Calculated properties

* TaNi5 (F-43m), -1.2% uniaxial strain along [111]: HSEsol volume 11.1 Å³/atom
* In5P2As3 (R3m): r²SCAN volume 27.4 Å³/atom
* LaNi4Sn (Cmmm): WC density of states within about 0.2 eV of the Fermi level 0.750 states/eV per atom
* LaCuN (P4/nmm): optPBE-vdW lowest optical phonon at the zone centre (negative if imaginary) 40.58 cm⁻¹
* zinc-blende indium bismuthide: LAK density of states within about 0.4 eV of the Fermi level 0.080 states/eV per atom
* Cs2SiH6 (Fm-3m): r²SCAN elastic constant C44 9.09 GPa, Poisson's ratio (Hill average) 0.291, longitudinal speed of sound in a polycrystal 3.037 km/s, transverse speed of sound in a polycrystal 1.648 km/s, elastic Debye temperature 212.0 K
* K2TeI6 (potassium hexaiodotellurate) (Fm-3m): LDA (VWN) calculated band gap 1.09 eV; vs experiment: K2TeI6 (P21/c): optical gap = 1.38 eV (optical)
* MgYZnGe2 (P3m1): MS-B86bl volume 21.7 Å³/atom